* cubic Co [Fm-3m]: revPBE mean density of states in a window of roughly ±0.2 eV centred on E_F 1.207 states/eV per atom, mean carrier speed at the Fermi energy 3.651 10⁵ m/s, spin polarization near E_F -74.58 %, Hill shear modulus 94.79 GPa, polycrystalline Young's modulus (Hill) 244.9 GPa, c11 270.3 GPa [observed: Young's modulus = 199.7 GPa (β (fcc), 298 K), C11 = 225 GPa (298 K); Co (hcp, P63/mmc): shear modulus = 76.4 GPa]
* orthorhombic Si4C3Ge [Amm2], -2% strain applied along the [001] axis: r²SCAN mean density of states in a window of roughly ±0.2 eV centred on E_F 0.090 states/eV per atom, strain energy per atom 4.032 meV per atom, uniaxial stress (tension positive) -4.881 GPa
* gamma-Nb4N3, biaxially strained by +3% in the (001) plane, cell otherwise fixed: GGA-PBEsol mean density of states in a window of roughly ±0.2 eV centred on E_F 0.431 states/eV per atom, strain energy per atom 45.37 meV per atom, mean biaxial stress (tension positive) 19.34 GPa
* rhombohedral HfSTe [R3m]: PBE+D3(BJ) mean density of states in a window of roughly ±0.2 eV centred on E_F 0.211 states/eV per atom, mean carrier speed at the Fermi energy 4.538 10⁵ m/s
* cubic LaYOsMg [F-43m]: GGA-PBEsol mean density of states in a window of roughly ±0.2 eV centred on E_F 0.720 states/eV per atom, mean carrier speed at the Fermi energy 4.342 10⁵ m/s
* NdS [Fm-3m]: PBE+U mean density of states in a window of roughly ±0.2 eV centred on E_F 0.551 states/eV per atom, mean carrier speed at the Fermi energy 6.874 10⁵ m/s, spin polarization near E_F 28.21 %, largest local magnetic moment (spin contribution) 3.041 Bohr magnetons
* MoP [P63/mmc], +3% biaxial strain in the (10-10) plane, other dimensions held: GGA-PBEsol mean density of states in a window of roughly ±0.2 eV centred on E_F 0.470 states/eV per atom, strain energy per atom 43.45 meV per atom, mean biaxial stress (tension positive) 15.57 GPa
* tetragonal LiLaIn6 [P4/mmm], +3% strain applied along the [110] axis: r²SCAN mean density of states in a window of roughly ±0.2 eV centred on E_F 0.465 states/eV per atom
* monoclinic PtNi3Ge2Si2 [Pm], biaxially strained by +3.6% in the (100) plane, cell otherwise fixed: GGA-PBEsol mean density of states in a window of roughly ±0.2 eV centred on E_F 0.359 states/eV per atom, strain energy per atom 34.16 meV per atom, mean biaxial stress (tension positive) 10.34 GPa
* monoclinic Ti4Si3Ge [P2/m], +0.75% strain applied along the [100] axis: GGA-PBE mean density of states in a window of roughly ±0.2 eV centred on E_F 0.543 states/eV per atom, strain energy per atom 0.204 meV per atom, uniaxial stress (tension positive) 0.752 GPa
* orthorhombic In3AlN2As2 [Cmm2]: GGA-PBE mean density of states in a window of roughly ±0.2 eV centred on E_F 0.182 states/eV per atom
* NiSBr, two-dimensional crystal, ε = +6% along the shortest lattice translation, zero transverse strain: revPBE mean density of states in a window of roughly ±0.2 eV centred on E_F 0.723 states/eV per atom, strain energy per atom 23.66 meV per atom, 2D uniaxial stress σ (positive in tension) 4.345 N/m
* tetragonal CrMnS2 [P4/mmm]: WC mean density of states in a window of roughly ±0.2 eV centred on E_F 0.533 states/eV per atom, mean carrier speed at the Fermi energy 5.399 10⁵ m/s, spin polarization near E_F 28.75 %, largest local magnetic moment (spin contribution) 4.070 Bohr magnetons
* tetragonal MgAg5P [P4/mmm]: GGA-PBEsol mean density of states in a window of roughly ±0.2 eV centred on E_F 0.323 states/eV per atom
* orthorhombic HfMoN2 [Pnnm]: r²SCAN mean density of states in a window of roughly ±0.2 eV centred on E_F 0.412 states/eV per atom
* rhombohedral ReSSe [R3m], cell parameters taken from WSSe: PBE+D3(BJ) mean density of states in a window of roughly ±0.2 eV centred on E_F 0.900 states/eV per atom, mean carrier speed at the Fermi energy 2.692 10⁵ m/s
* cubic MnNi2P [Fm-3m]: GGA-PBEsol mean density of states in a window of roughly ±0.2 eV centred on E_F 0.603 states/eV per atom, mean carrier speed at the Fermi energy 3.902 10⁵ m/s, spin polarization near E_F 5.26 %, largest local magnetic moment (spin contribution) 3.198 Bohr magnetons
* tetragonal CoPt3AgCd3 [P4mm], cell parameters taken from CoAu3AgCd3: r²SCAN mean density of states in a window of roughly ±0.2 eV centred on E_F 0.331 states/eV per atom, spin polarization near E_F -4.06 %, largest local magnetic moment (spin contribution) 2.120 Bohr magnetons
* B2 ZrRu: GGA-PBE mean density of states in a window of roughly ±0.2 eV centred on E_F 0.314 states/eV per atom, mean carrier speed at the Fermi energy 6.581 10⁵ m/s
* trigonal CSi3 [P3m1], +0.5% (0001) biaxial strain: GGA-PBEsol mean density of states in a window of roughly ±0.2 eV centred on E_F 0.186 states/eV per atom, strain energy per atom 0.192 meV per atom, mean biaxial stress (tension positive) 0.962 GPa
* trigonal VPt2Se6 [P-3m1], cell parameters taken from TaPt2Se6: rev-vdW-DF2 mean density of states in a window of roughly ±0.2 eV centred on E_F 0.336 states/eV per atom, spin polarization near E_F 71.35 %, largest local magnetic moment (spin contribution) 1.408 Bohr magnetons
* cubic Hf4C3N [Pm-3m]: GGA-PBEsol mean density of states in a window of roughly ±0.2 eV centred on E_F 0.180 states/eV per atom
* cubic Si7C [P-43m], -3% (001) biaxial strain: r²SCAN mean density of states in a window of roughly ±0.2 eV centred on E_F 0.048 states/eV per atom, strain energy per atom 21.75 meV per atom, mean biaxial stress (tension positive) -7.059 GPa
* Co2Cu3 [R-3m], +1.5% biaxial strain in the (0001) plane: GGA-PBEsol mean density of states in a window of roughly ±0.2 eV centred on E_F 0.920 states/eV per atom, spin polarization near E_F -62.42 %, largest local magnetic moment (spin contribution) 1.552 Bohr magnetons, strain energy per atom 5.779 meV per atom, mean biaxial stress (tension positive) 5.740 GPa